According to HSE12s, Ag3Al intermetallic (R-3m, no. 166) has a volume per atom of 17 A^3/atom.
At the HSE03 level, InTiGa2 (P4/mmm) shows a density of states within about 0.2 eV of the Fermi energy of 0.533 states/eV per atom and an avg. Fermi velocity vF of 5.736 10⁵ m/s.
Experimentally, unstrained CuGeO3 (orthorhombic, Pmma) has a highest zone-centre phonon of 880 cm⁻¹ (powder, 300 K, FT-Raman spectroscopy). At the CHGNet 0.3.0+D3(BJ) (machine-learned potential) level, orthorhombic copper germanate (-1.5% strain applied along the [010] axis) (remark: not the ground state; without LO-TO splitting) shows a highest-frequency Γ mode without LO–TO splitting of 702 1/cm.
According to MS-B86bl, AlSnO3 (aluminum tin oxide) (P-31m, no. 162) has a ΔEf of -2.1 eV per atom.
At the PET-OMAD-S (machine-learned potential) level, Ti2ZrMoN4 (titanium zirconium molybdenum nitride) (P-6m2, no. 187) shows a ΔEf of -1.4 eV per atom.
At the DFT (PBEsol) level, Cd2ZnSTe2 (Imm2, no. 44) (remark: without LO-TO splitting) shows a highest-frequency Γ mode without LO–TO splitting of 247 1/cm.
At the r²SCAN+SOC level, Ti4Pt intermetallic (R-3m, no. 166) shows a calculated VBM–CBM gap of 0.0 eV.
According to DFT (PBEsol), ordered Ga0.5Al0.5N (R-3m, no. 166) has a volume per atom of 9 A^3/atom.
According to r²SCAN+D3(BJ), BaZnAg2Ga intermetallic (I4mm, no. 107) has a density of states within about 0.4 eV of the Fermi energy of 0.493 states/eV per atom and a mixing energy relative to BaZn3Ga and BaAg3Ga in the I4mm structure of 0.934 meV per atom.
At the DFT (r2SCAN) level, Ti8NbVCo2 intermetallic (I4/mmm, no. 139) (+2% equibiaxial strain in (001)) shows a calculated VBM–CBM gap of 0.0 eV.
At the hybrid DFT (HSE06) level, HfFeGa5 intermetallic (P4/mmm, no. 123) shows a ΔEf of -0.1 eV per atom.
At the r²SCAN+rVV10 level, CsTlZrBr6 (cesium thallium zirconium bromide) (R3, no. 146) shows a maximum phonon frequency at Γ (simulation cell) of 228.1 1/cm.
At the DFT (PBEsol) level, In2Al2As3Bi (R3m, no. 160) shows a ΔEf of -0.2 eV per atom.
According to r²SCAN-L, InHCl (I4/mmm, no. 139) (under 2 GPa) has a volume per atom of 22 A^3/atom.
According to WC, Cu2MnZrS4 (copper manganese zirconium sulfide) (Fmm2, no. 42) (remark: doubtful: it includes the strain energy of another functional's geometry) has a ΔEf of -0.8 eV per atom.
At the PET-OMat-S (machine-learned potential) level, V4Ni (C2/m) shows a frequency of the lowest Γ-point optical mode (negative values denote imaginary frequencies) of 129.6 1/cm.